Calculated properties

Task: estimate the hybrid DFT (HSE06) result for monoclinic ZnAl2GeN4 (Pm).
Answer: computed Eg (direct) 2.963 eV

Task: estimate the hybrid DFT (HSE06) result for Cu2HgGeSe2Te2 (Fmm2) (-0.8% biaxial strain in the (010) plane) (remark: doubtful).
Answer: computed Eg (direct) 0.371 eV

Task: estimate the AM05 result for rhombohedral Sr2AuP (R-3m).
Answer: computed Eg (direct) 0.497 eV

Task: estimate the hybrid DFT (HSE06) result for tetragonal AlB2P2As (I-4m2) (under biaxial strain of -1% in the (001) plane).
Answer: computed Eg (direct) 1.510 eV

Task: estimate the sX-LDA result for orthorhombic YSeI (Pmmn) (-3% equibiaxial strain in (001), other strain components zero).
Answer: computed Eg (direct) 2.340 eV, strain energy per atom 20.98 meV atom⁻¹ and half-trace of the in-plane stress tensor (compression negative) -3.512 GPa

Task: estimate the hybrid DFT (HSE06) result for tetragonal Cd3SeTe2 (P-4m2).
Answer: computed Eg (direct) 1.353 eV

Q: What does DFT (r2SCAN) give for monoclinic CuSn2GaO4 (C2/m) (+3% axial strain in the [001] direction)?
A: The computed Eg (direct) is 1.472 eV.

Q: What does DD-RSH-CAM give for trigonal Cd4Zn4S7Se (P3m1) (lattice fixed to that of Mg4Zn4S7Se)?
A: The computed Eg (direct) is 2.479 eV.

Q: What does r2SCAN50+SOC give for tetragonal Pb4S3Se (I4/mmm)?
A: The computed Eg (direct) is 1.741 eV.

Q: What does vdW-DF-cx give for trigonal Cd2Hg3Zn3S8 (P3m1)?
A: The computed Eg (direct) is 0.263 eV.

Q: What does hybrid DFT (HSE06) give for triclinic Ba2Sr2Ti2Te7Se (P1) (under 4 GPa pressure)?
A: The computed Eg (direct) is 1.275 eV.

Q: What does PBE0 give for orthorhombic BeZn2O3 (Imm2)?
A: The computed Eg (direct) is 4.262 eV.

Task: estimate the B1WC result for monoclinic Rb2I2BrCl (Cm) (applied [001]–[010] shear of +3.38%).
Answer: computed Eg (direct) 3.051 eV

Task: estimate the hybrid DFT (HSE06) result for rhombohedral MgSbO3 (R-3).
Answer: computed Eg (direct) 3.293 eV

Task: estimate the r2SCAN+SOC result for rhombohedral Ga3AlBP5 (R3m).
Answer: computed Eg (direct) 0.951 eV

Task: estimate the hybrid DFT (HSE06) result for cubic calcium difluoride (under biaxial strain of +3% in the (110) plane).
Answer: computed Eg (direct) 9.319 eV
When unstrained CaF2 (Fm-3m) is measured, the smallest direct gap is 12.1 eV (far-UV reflectance).